DFT results

At the HSE06 hybrid DFT level, TiBiS2 (space group P-6m2) (+1.8% shear strain between [11-20] and [0001]) shows a theoretical energy gap of 0.0 eV.
According to DFT (PBEsol), CsRbO2 (space group C2221) has an average electron effective mass of 1.05 m_e.
According to rVV10, CdHg3O4 (space group Pm) has a D_calc of 9.971 g cm⁻³, a mean nearest-neighbor separation of 2.094 angstrom, a cell length a of 3.553 angstrom, a b-axis lattice constant of 5.334 angstrom, a lattice parameter c of 6.949 angstrom and an angle between the a and c axes of the conventional cell of 100.2 deg.
According to r2SCAN meta-GGA, Ti2TaNbN4 (space group I4/mmm) has an atomic volume of 10 Å³/atom.
At the r2SCAN meta-GGA level, Sc3IrGaAl2Ge2 (space group Amm2) shows a λ of 0.282 and an electron mean free path λ (300 K) of 8.052 nm.
According to r2SCAN meta-GGA, half-Heusler MgPtSb (space group F-43m) has an atomic volume of 21 Å³/atom.
At the N12-SX level, β-Si3N4 shows a theoretical lowest direct band-gap energy E_dir of 6.309 eV. Experimentally, Si3N4 (Fd-3m) has a band gap of 4.85 eV (powder, soft X-ray emission and absorption).
According to r2SCAN meta-GGA, YCuIn (space group P-62m) has an atomic volume of 21 Å³/atom.
According to AM05, Na3Ba2CaP2Bi (space group Amm2) has a theoretical lowest direct band-gap energy E_dir of 0.719 eV.
According to DFT (PBEsol), Pd2Cu2InSn (space group I4mm) (+1.6% biaxial strain in the (110) plane) has a wavenumber of the lowest-lying optical phonon at the Brillouin zone centre (negative if imaginary) of 72.32 1/cm.
At the DFT (PBEsol) level, Sc2HfC2 (space group Immm) shows a compression modulus of 140 GPa.
According to DFT (PBEsol), LaFeMnSi2 (space group F222) has a mean density of states in a window of roughly ±0.4 eV centred on EF of 0.769 states/eV per atom, a spin polarization near the Fermi level of -28.38 %, a frequency of the highest optical mode at Γ in the computed cell of 405.2 1/cm and a highest spin moment of any atom of 2.121 μ_B.
At the rev-vdW-DF2 level, LuRhF6 (space group R-3) shows an E_form of -2.8 eV/atom.
At the Stillinger-Weber (force field) level, HgZn3S3Te (space group R3m) (+0.8% uniaxial strain along [1-100]) shows an energy relative to the unstrained structure of 0.353 meV atom⁻¹ and a tension-positive uniaxial stress of 0.655 GPa.
At the HSE06 hybrid DFT level, LiYRhAs (space group F-43m) shows a theoretical energy gap of 0.8 eV.
At the PBEsol+DMFT level, D019 Fe3Sn (space group P63/mmc) (+2.4% biaxial strain in the (0001) plane, other dimensions held) shows a theoretical energy gap of 0.0 eV.